Task: estimate the HSE06@PBE result for Al2TeSe in P63mc.
Answer: theoretical Eg^dir 2.020 eV

Task: estimate the DFT-PBEsol result for CdPbSeTe in P3m1.
Answer: theoretical Eg^dir 1.311 eV

Measurements on unstrained PbCl2 (orthorhombic, Pnma) find a band gap of 4.86 eV (5 K, from n=1 and n=2 excitons, assumed hydrogenic, exciton series).
Task: estimate the GW (G0W0@PBEsol) result for PbCl2 in Fm-3m (+3% uniaxial strain along [110], other dimensions held).
Answer: theoretical Eg^dir 4.855 eV

In the lab, In0.5Ga0.5N (alloy, wurtzite, P63mc) shows a band gap of 1.75 eV (film, 295 K, optical absorption).
Q: What does HSE06@PBE give for ordered In0.5Ga0.5N in P3m1, no. 156?
A: The theoretical Eg^dir is 1.339 eV.